Simulation summary

spinel Mg$_2$SiO$_4$
functional: r2SCAN
incompressibility: 192 GPa
expt.: bulk modulus = 184 GPa (single crystal, single-crystal X-ray compression)